First-principles data

cubic Hg$_{3}$MgTe$_{4}$ in P-43m, cubic
functional: DFT (PBEsol)
mean atomic volume: 34.4 Å³/atom

Cs4AuAgAs2 in C2/m
functional: PBEsol+D3(BJ)
mean atomic volume: 31.5 Å³/atom

trigonal Sc$_{6}$O in P-31m, trigonal, uniaxial strain ε = -4.5% along [0001]
functional: SevenNet-l3i5 (machine-learned potential)
mean atomic volume: 19.9 Å³/atom

monoclinic TiP$_{4}$ in C2/m, monoclinic
functional: vdW-DF3-opt1
mean atomic volume: 16.8 Å³/atom

Ge3As4 in I-43d
functional: r2SCAN meta-GGA
mean atomic volume: 23.2 Å³/atom

tetragonal Ga$_{5}$HfZr$_{2}$ in I4mm, tetragonal
functional: r2SCAN meta-GGA
mean atomic volume: 17.7 Å³/atom

orthorhombic AuCs$_{2}$Br in Cmcm, orthorhombic
functional: PET-MAD-S 1.6 (machine-learned potential)
mean atomic volume: 44.6 Å³/atom

Pb4SnS3Se2 in Imm2
functional: DFT (PBEsol)
mean atomic volume: 26.4 Å³/atom

MgLa2ZrO6 in C2/m
functional: MS1
mean atomic volume: 13.3 Å³/atom

orthorhombic PtTa in Pmma, orthorhombic
functional: vdW-DF2
mean atomic volume: 17.7 Å³/atom

TiNbO4 in Cmmm
functional: mBEEF
mean atomic volume: 11.1 Å³/atom

RuCu3 in Pm-3m
functional: SCAN+rVV10
mean atomic volume: 11.9 Å³/atom

triclinic WOCl$_{4}$ in P-1, triclinic
functional: r2SCAN+D3(BJ)-ATM
mean atomic volume: 24.4 Å³/atom
observed: WOCl4 (I4): volume = 23.94 Å³/atom (diffraction)

monoclinic In$_{2}$ZnLa in C2/m, monoclinic
functional: PET-MAD-S 1.6 (machine-learned potential)
mean atomic volume: 25.2 Å³/atom

chalcopyrite AgAlS2 in I-42d
functional: SOGGA
mean atomic volume: 20.4 Å³/atom
observed: volume = 20.80 Å³/atom (diffraction)

PbWO3 in Pm-3m
functional: DFT (PBEsol)
mean atomic volume: 12.7 Å³/atom